Computed values

crystal  symmetry  case  functional  result  experiment
trigonal hafnium tantalum carbide (HfTa3C2)  P-3m1, trigonal  Ti substitutional on Hf (TiHf), 1 in 6  r2SCAN  lattice constant a 6.278 Å; cell length c 5.008 Å; average nearest-neighbor distance at the 3-coordinate dopant site 2.186 Å; atomic volume change ΔΩ/Ω0 -0.849 %  -
tetragonal calcium indium nitride (CaInN)  P4/nmm, tetragonal  -  r2SCAN  lattice constant a 3.653 Å; cell length c 8.208 Å; density ρ 5.121 g/cm^3; average nearest-neighbor distance 2.165 Å; smallest interatomic separation 2.069 Å  -
VTe2  P-3m1  -  rVV10  lattice constant a 3.754 Å; cell length c 6.525 Å  a = 3.689, c = 6.405 Å (CdI2 type)
orthorhombic Ta5B2Si  Fmmm, orthorhombic  In substitutional on Si (InSi), 1 in 4  r2SCAN  lattice constant a 8.849 Å; length of lattice vector b 8.847 Å; cell length c 11.63 Å; average nearest-neighbor distance at the 10-coordinate dopant site 2.778 Å; atomic volume change ΔΩ/Ω0 1.998 %  -
cubic yttrium boride (YB6)  Pm-3m, cubic  Cd substitutional on Y (CdY), 1 in 8  r2SCAN  lattice constant a 4.101 Å; average nearest-neighbor distance at the 24-coordinate dopant site 3.019 Å; atomic volume change ΔΩ/Ω0 0.857 %  -
tetragonal Ir3Ni4 intermetallic  I4/mmm, tetragonal  -  r2SCAN  lattice constant a 2.670 Å; cell length c 23.86 Å  -
VSiSb  P4/nmm  Zr substituting for V, 1 in 8  r2SCAN  lattice constant a 3.570 Å; cell length c 7.942 Å; average nearest-neighbor distance at the 9-coordinate dopant site 2.793 Å; atomic volume change ΔΩ/Ω0 3.350 %  -
rhombohedral potassium gold selenide (K3AuSe2)  R-3c, rhombohedral  -  r2SCAN  lattice constant a 8.922 Å; cell length c 18.21 Å  a = 8.903, c = 18.09 Å (diffraction)
orthorhombic SnGe3Se3Te  Amm2, orthorhombic  -  HSE06  lattice constant a 4.108 Å; length of lattice vector b 8.221 Å; cell length c 11.87 Å; density ρ 5.810 g/cm^3; average nearest-neighbor distance 2.681 Å; mean interatomic distance between tellurium and its 6 nearest neighbouring atoms 3.008 Å  -
triclinic lutetium zirconium oxide (Lu4Zr3O12)  P1, triclinic  Sc substitutional on Lu (ScLu) (site 4 of 4), 25% Sc  HSE06  lattice constant a 6.302 Å; length of lattice vector b 6.228 Å; cell length c 6.285 Å; average nearest-neighbor distance at the 7-coordinate dopant site 2.237 Å; atomic volume change ΔΩ/Ω0 -1.942 %  -
triclinic MgPt2Pd8 intermetallic  P-1, triclinic  -  r2SCAN  lattice constant a 3.933 Å; length of lattice vector b 6.164 Å; cell length c 7.324 Å  -
Ca3Sc2HfAs6  C2/m  -  r2SCAN  lattice constant a 6.882 Å; length of lattice vector b 11.92 Å; cell length c 7.148 Å  -
Hf3Zr3AuSb2  P31m  Bi substituting for Sb, 1 in 6  r2SCAN  lattice constant a 7.761 Å; cell length c 3.793 Å; average nearest-neighbor distance at the 9-coordinate dopant site 3.034 Å; atomic volume change ΔΩ/Ω0 0.587 %  -
trigonal Sc3Ru2Pt intermetallic  P-3m1, trigonal  Ag substitutional on Pt (AgPt), 1 in 6  r2SCAN  lattice constant a 4.557 Å; cell length c 11.14 Å; average nearest-neighbor distance at the 14-coordinate dopant site 3.002 Å; atomic volume change ΔΩ/Ω0 0.633 %  -
tetragonal scandium indium aluminum nitride (Sc2InAlN4)  P4mm, tetragonal  Ca substitutional on Sc (CaSc) (site 2 of 2), 1 in 8  r2SCAN  lattice constant a 3.192 Å; cell length c 8.811 Å; average nearest-neighbor distance at the 6-coordinate dopant site 2.375 Å; atomic volume change ΔΩ/Ω0 1.437 %  -
triclinic Mg3Cd3Se4Te2  P1, triclinic  -  r2SCAN  lattice constant a 4.385 Å; length of lattice vector b 7.127 Å; cell length c 11.62 Å  -